Calculated properties

Ca2Mn3O8 (C2/m)
functional: r2SCAN meta-GGA
density: 4.16 g/cm³
energy above competing phases: -43 meV/atom
cohesive energy: 5.34 eV/atom

YTiS3 (yttrium titanium sulfide) (Pnma, #62)
functional: r2SCAN+rVV10
density: 3.95 g/cm³
cohesive energy: 5.71 eV/atom
states at Fermi level: 0.151 per eV per atom

YHSe (P-6m2)
functional: r2SCAN meta-GGA
energy of formation: -1.7 eV/atom

NbNi3 intermetallic (Pmmn, #59)
functional: DFT (PBE)
energy of formation: -0.3 eV/atom
experimental value: formation enthalpy = -130 kJ/mol (give or take 0.049, by calorimetry)

WMnB (tungsten manganese boride) (P4/m, #83)
functional: r2SCAN meta-GGA
volume: 11 Å³/atom

rhombohedral La2NiMnO6 (R-3), transition: Curie
functional: r2SCAN+U fit to orders
mean-field Curie temperature by the fit to orders: 381 K
Curie-Weiss temperature by the fit to orders: 355 K
magnon bandwidth by the fit to orders: 179 meV
spin-wave stiffness by the fit to orders: 152 meV Å²
experimental value: La2NiMnO6 (double perovskite): Curie-Weiss temperature = 274 K (ceramic, Curie-Weiss fit)

MnVO3 (P1)
functional: HSE06 hybrid DFT
volume: 10 Å³/atom

RaAlSiH (P63mc, #186)
functional: r2SCANh
volume: 24 Å³/atom